First-principles data

Task: estimate the DFT (PBEsol) result for LuTaSe4 [P2/c].
Answer: volume per atom 23.7 Å^3/atom

Q: What does MACE-MPA-0 (machine-learned potential) give for InAg$_{6}$V [P4/mmm] (remark: not the ground state)?
A: The volume per atom is 18.2 Å^3/atom.

Q: What does r2SCAN meta-GGA give for NbSi$_{2}$O$_{6}$ [P-31m] (+0.75% [0001] uniaxial strain)?
A: The volume per atom is 9.2 Å^3/atom.

Task: estimate the DFT-LDA result for CoCrTe [Cmcm] (at a pressure of 4 GPa).
Answer: volume per atom 16.2 Å^3/atom

Task: estimate the DFT (PBEsol) result for SnSrO$_{3}$ [Imma].
Answer: volume per atom 13.3 Å^3/atom
Measurements on SnSrO3 (Pnma) find a volume of 13.13 Å³/atom (diffraction).

Task: estimate the r2SCAN meta-GGA result for Ni$_{3}$PtFe$_{3}$Mn [Imm2] (biaxial ε$_{∥}$ = -1%, (001) plane).
Answer: volume per atom 12.1 Å^3/atom

Task: estimate the HISS result for ordered MnSn$_{0.5}$Ge$_{0.5}$ [I4mm] (biaxial ε$_{∥}$ = +2%, (001) plane).
Answer: volume per atom 15.1 Å^3/atom

Q: What does r2SCAN meta-GGA give for SrCaSnGeSe4 [P-1]?
A: The volume per atom is 27.8 Å^3/atom.

Task: estimate the EAM (force field) result for Al$_{2}$Cu$_{4}$NiTi [Pmmm] (biaxial ε$_{∥}$ = -1%, (010) plane).
Answer: volume per atom 13.8 Å^3/atom

Q: What does DFT (PBEsol) give for Sc$_{2}$SiSe [R-3m]?
A: The volume per atom is 19.8 Å^3/atom.

Q: What does r2SCAN meta-GGA give for Zn$_{3}$Cd$_{2}$S$_{2}$Te$_{3}$ [R3m] (biaxial ε$_{∥}$ = +2%, (0001) plane)?
A: The volume per atom is 28.0 Å^3/atom.

Q: What does r2SCAN meta-GGA give for CoPt4Ni3Si4 [Pm]?
A: The volume per atom is 12.7 Å^3/atom.

Task: estimate the DFT (PBEsol) result for GdNbO4 [C2/c] (+1% biaxial strain in the (001) plane).
Answer: volume per atom 12.6 Å^3/atom

Q: What does SevenNet-l3i5 (machine-learned potential) give for ordered CuS$_{0.5}$Te$_{0.5}$ [R3m]?
A: The volume per atom is 21.1 Å^3/atom.

Task: estimate the DFT (PBEsol) result for Ni$_{3}$Cu$_{3}$Co [Imm2].
Answer: volume per atom 10.8 Å^3/atom

Task: estimate the r2SCAN meta-GGA result for CrPt9Ag2 [P4/mmm] (spins ferromagnetic) (remark: doubtful).
Answer: volume per atom 15.4 Å^3/atom